Simulation summary

With DFT-r2SCAN, we obtain for GdZnGe in P63/mmc a largest atomic moment of 7.11 μB, a magnetisation of 0.00 T, a size of the spin polarisation at Fermi level of 0.00 % and a lead of parallel spins over the best other order of -9 meV per magnetic atom.
Calculations on hexagonal Zr2Fe3Al in P6_3/mmc, #194 with DFT-r2SCAN yield a largest atomic moment of 2.33 μB, a magnetisation of 0.00 T, a size of the spin polarisation at Fermi level of 0.00 % and a lead of parallel spins over the best other order of -15 meV per magnetic atom.
Calculations on orthorhombic Ba2AgO3 in Immm, #71 with DFT-r2SCAN yield a largest atomic moment of 0.13 μB, a magnetisation of 0.00 T and a lead of parallel spins over the best other order of -8 meV per magnetic atom.
Calculations on rhombohedral Sm2Mn2Fe15 in R-3m, #166 with DFT-r2SCAN (remark: 4f moments left out) yield a largest atomic moment of 3.55 μB, a magnetisation of 1.94 T, a size of the spin polarisation at Fermi level of 66 % and a lead of parallel spins over the best other order of 46 meV per magnetic atom.
With DFT-r2SCAN, we obtain for rhombohedral CaMg2Ni9 in R-3m, #166 a largest atomic moment of 0.55 μB, a magnetisation of 0.29 T, a size of the spin polarisation at Fermi level of 50 % and a lead of parallel spins over the best other order of 18 meV per magnetic atom.
With DFT-r2SCAN, we obtain for orthorhombic CuCrSnSe4 in Imma, #74 a largest atomic moment of 2.91 μB, a magnetisation of 0.00 T and a lead of parallel spins over the best other order of -16 meV per magnetic atom.
With DFT-r2SCAN, we obtain for La3Al5TaO14 in C2 (remark: the magnetic order is undecided) a largest atomic moment of 0.33 μB, a magnetisation of 0.04 T and a lead of parallel spins over the best other order of 0.0 meV per magnetic atom.
Calculations on Mn4Co3 in R-3 with DFT-r2SCAN yield a largest atomic moment of 3.44 μB, a magnetisation of 1.83 T, a size of the spin polarisation at Fermi level of 85 % and a lead of parallel spins over the best other order of -116 meV per magnetic atom.
With DFT-r2SCAN, we obtain for cubic Sr2Ru2O7 in Fd-3m, #227 a largest atomic moment of 1.43 μB, a magnetisation of 0.01 T, a size of the spin polarisation at Fermi level of 61 % and a lead of parallel spins over the best other order of -93 meV per magnetic atom.
Calculations on monoclinic Li4Mo3O8 in C2, #5 with r²SCAN+U yield a largest atomic moment of 1.06 μB and a magnetisation of 0.00 T.
Calculations on monoclinic CoGeO3 in C2/c, #15 with DFT-r2SCAN yield a largest atomic moment of 2.57 μB, a magnetisation of 0.00 T and a lead of parallel spins over the best other order of -6 meV per magnetic atom. Experiment gives it an ordered moment of 4.39 μB (single crystal, for Co, 3 K, single-crystal neutron diffraction).
Calculations on monoclinic BaSrFe4O7 in Cc, #9 with r²SCAN+U yield a largest atomic moment of 3.70 μB, a magnetisation of 0.00 T and a lead of parallel spins over the best other order of -118 meV per magnetic atom.